First-principles data

At the HSE level, Ir substituting for Zn in ZnWO4 [P2/c] (1 in 4) shows a computed energy of the lowest unoccupied state relative to the highest occupied state of 0.000 eV. At the r²SCAN level, neutral antisite Pt on the Pd sublattice in Sc4Pt2PdAg intermetallic [R-3m, #166] (32-atom cell) shows a density of states N(E) averaged over approximately EF ± 0.4 eV of 0.637 states/eV per atom. At the PBEsol+DMFT level, Ti4PdZn intermetallic [P4/mmm, #123] shows a highest long-lived on-site d-electron moment in the paramagnetic (PM) phase of 0.121 μ_B, a maximum short-time (τ = 0) d-shell moment of 1.694 μ_B and a mass enhancement m*/m of 1.166. According to vdW-DF-cx, a neutral Pb vacancy (site 1 of 6) in ordered PbS0.5Se0.5 [Pm, #6] (24-atom cell) has a computed width of the largest electronic gap close to EF of 0.321 eV and a computed energy of the lowest unoccupied state relative to the highest occupied state of 0.000 eV. When undoped PbS0.5Se0.5 (alloy, Fm-3m) is measured, the band gap is 0.33 eV (300 K). At the GGA-PBEsol level, barium strontium indium phosphide (BaSr3In4P4) [I4mm, #107] shows a density of states N(E) averaged over approximately EF ± 0.4 eV of 0.302 states/eV per atom, a modulus of rigidity (Hill average) of 23.43 GPa, a Hill Young's modulus EH of 58.36 GPa, a Γ-point frequency of the computational cell's topmost phonon branch of 319.8 1/cm, an excess enthalpy over a mechanical mixture of P4/nmm SrInP and P4/nmm BaInP of 8.325 meV per atom and a νH of 0.245. According to HSE, the (10-10) surface of Nb2FeGa3 [P63/mmc] (4.4 Å film) has a net magnetic moment μ of 0.3 μ_B/atom. At the r2SCAN+SOC level, a neutral Te vacancy (site 1 of 2) in Y6SbTe3S2 [C2/m, #12] (36-atom cell) shows a density of states N(E) averaged over approximately EF ± 0.4 eV of 0.437 states/eV per atom. According to DFT-LDA, neutral interstitial N in strontium magnesium zinc silicide (Sr2MgZn4Si3) [P-4m2, #115] (30-atom cell, from the pure elements) (remark: doubtful: it includes the strain energy of another functional's geometry) has a formation enthalpy of -1.1 eV. According to GGA-PBEsol, a (010)-oriented surface of CeRuSn intermetallic [C2/m, #12] (7.1 Å film) has a density of states N(E) averaged over approximately EF ± 0.2 eV of 1.601 states/eV per atom. According to HISS, a (110)-oriented surface of RhAg3Zn4 intermetallic [P4/mmm, #123] (10.8 Å film) has a computed Eg of 0.0 eV. According to HSE, a neutral Te vacancy (site 5 of 5) in Sn2Ge4SeTe5 [P1, #1] (24-atom cell, from the pure elements) (remark: doubtful: it includes the strain energy of another functional's geometry) has a formation enthalpy of 1.1 eV. According to r2SCAN+SOC, a (100)-oriented surface of strontium zincate (SrZnO2) [Pnma, #62] (14.5 Å film) (remark: doubtful: it includes the strain energy of another functional's geometry) has a surface energy σ of 1.3 J/m². At the HISS level, Cu substituting for Al in Ni5Al2Ge [C2/m] (1 in 8) shows a density of states N(E) averaged over approximately EF ± 0.4 eV of 0.296 states/eV per atom. According to HSE12, K2NaLiPbO4 [Cm] has a computed Eg of 3.1 eV. According to r²SCAN, a (100)-oriented surface of Ga5N2P2As [Imm2, #44] (7.3 Å film) has a computed Eg (direct) of 0.692 eV. According to PET-OMat-S (machine-learned potential), Sc4Rh2CoPd intermetallic [R-3m, #166] has a ΔHf of -0.8 eV atom⁻¹.